Calculated properties

r2SCAN gives Ti3VO8 in C222 a theoretical band gap of 0.25 eV.
Experimentally, ZnTe (F-43m) has a band gap of 2.28 eV (cubic, 300 K, direct). GW (G0W0 from LDA) predicts that sphalerite ZnTe has a theoretical band gap of 1.74 eV.
HSE06@PBE gives a two-dimensional crystal of In1 Te1 (using the InSe cell parameters) a theoretical band gap of 1.74 eV.
r2SCAN predicts that ordered Ta1.5Nb1.5Ge in R32 (uniaxially strained by +1.5% along [0001]) has a theoretical band gap of 0.00 eV.
In experiments on GaTe0.5Se0.5 (alloy, monoclinic, C2/m), the band gap is 1.8 eV (nanostructure, photoluminescence). HSE06@PBE predicts that ordered GaTe0.5Se0.5 in P3m1 (uniaxially strained by -0.8% along [11-20]) has a theoretical band gap of 0.72 eV.
PBE gives ScInSiGeO7 in P1 (+1.2% biaxial strain in the (001) plane) a theoretical band gap of 3.30 eV.
HSE06@PBE gives C1 O2 in P6222 (pressure: 9 GPa) a theoretical band gap of 8.90 eV.
LDA gives a two-dimensional crystal of Pt1 Se2 a theoretical band gap of 1.35 eV.